Compound, Symmetry, Functional, G-modulus [GPa], Tensile modulus [GPa], Poisson's ratio ν, D_calc [g/cm^3], Incompressibility K [GPa], Universal anisotropy, measured
BaOs2P2, I4/mmm, r2SCAN, 52.5, 135, 0.29, 9.55, 95.5, 1.8, -
PtSSn, "Pca2₁, #29", r2SCAN, 67.6, 172, 0.27, 9.82, 126, 0.21, PtSSn (orthorhombic): density 10.06 g/cm³ (X-ray density)
LaFe3, R-3m, r2SCAN, 34.5, 90.9, 0.32, 7.54, 81.8, 0.42, -
Pt, I4/mmm, r2SCAN, 70.5, 194, 0.38, 20.9, 263, 8.4, "Pt (Fm-3m): shear modulus 62 GPa, Young's modulus 168 GPa (isotropic), Poisson's ratio 0.39 (298 K), density 21.45 g/cm³ (pure), bulk modulus 275.3 GPa"
Au₃Ba₂Pt, "Pmm2, #25", r2SCAN, 17.9, 48.7, 0.36, 10.6, 52.3, 0.80, -
GaNdPt, "Pnma, #62", r2SCAN, 29.3, 80.8, 0.38, 10.9, 108, 0.70, -
MgS₃Zn₂, "Cmc2₁, #36", r2SCAN, 28.7, 75.9, 0.32, 3.37, 71.3, 0.14, -
Ba2Pt2In, Immm, r2SCAN, 21.0, 56.2, 0.34, 9.33, 56.3, 0.24, -
Cl₂O₁₁Te₄Zr₂, "P1̄, #2", r2SCAN+rVV10, 28.1, 68.2, 0.21, 4.89, 31.1, 1.9, -
C₅H₇N₃OS₂, "P1̄, #2", r2SCAN+rVV10, 8.2, 21.0, 0.28, 1.71, 14.3, 3.6, -
RbBaUS4, I4mm, r2SCAN+rVV10, 19.2, 50.7, 0.32, 4.57, 46.8, 2.2, -
Na2AgF4, P21/c, r2SCAN, 17.0, 45.4, 0.33, 4.03, 43.9, 0.96, -
CuLaMgS₃, "P2₁/m, #11", r2SCAN, 37.3, 94.7, 0.27, 4.41, 66.0, 0.41, -
ordered In₀.₅Al₀.₅F₂, "C2/c, #15", r2SCAN, 21.0, 54.6, 0.30, 4.50, 46.1, 8.9, -
CrTi2Te6, P-3m1, r2SCAN+rVV10, 19.7, 49.8, 0.26, 6.28, 33.4, 1.1, -
AgAl₃La₂, "P6₃/mmc, #194", r2SCAN, 43.0, 108, 0.25, 5.78, 72.2, 0.02, -
AlGaMnSe₄, "I4̄, #82", r2SCAN+rVV10, 21.9, 55.9, 0.28, 4.50, 41.7, 1.1, -
AlBO₄Sr, "Pccn, #56", r2SCAN, 27.7, 73.0, 0.32, 3.27, 62.7, 1.6, -
CoPt12Cu3, P4/mmm, r2SCAN, 83.9, 226, 0.35, 18.6, 245, 0.36, -
LiRhSn₄, "I4/mcm, #140", r2SCAN, 48.4, 118, 0.22, 7.73, 71.1, 0.19, -
GeNNi₂Sr, "Cmcm, #63", r2SCAN, 60.3, 153, 0.27, 6.61, 112, 0.41, -
La₂Sb₃Y, "Immm, #71", r2SCAN+rVV10, 35.0, 87.9, 0.25, 6.13, 59.6, 1.4, -
Sr2AlIrO6, Fm-3m, r2SCAN, 102, 259, 0.27, 7.11, 189, 0.01, -
TiPdPt2, P4/mmm, r2SCAN, 115, 296, 0.29, 15.1, 239, 0.32, -
AlPtRuSc, "F4̄3m, #216", r2SCAN, 102, 259, 0.27, 10.1, 188, 0.00, -
FeCo5Ga2, I4/mmm, r2SCAN, 91.8, 235, 0.28, 8.78, 180, 0.89, -
TiNbSi, Pnma, r2SCAN, 81.7, 210, 0.28, 5.74, 161, 0.56, -
HfIrNi₄, "F4̄3m, #216", r2SCAN, 118, 303, 0.29, 13.5, 235, 0.01, -
BiNi₂Te₂, "P6₃/mmc, #194", r2SCAN+rVV10, 25.3, 65.0, 0.28, 8.87, 42.7, 0.92, -
MnNbTi, "I4mm, #107", r2SCAN, 65.2, 174, 0.34, 7.28, 179, 1.5, -
Er₂(C₂O₄)(HPO₃)₂·4H₂O, "P1̄, #2", r2SCAN, 27.0, 69.0, 0.28, 3.58, 45.6, 1.9, -
Cr₅Ir₆V, "Immm, #71", r2SCAN, 135, 340, 0.26, 14.9, 239, 0.86, -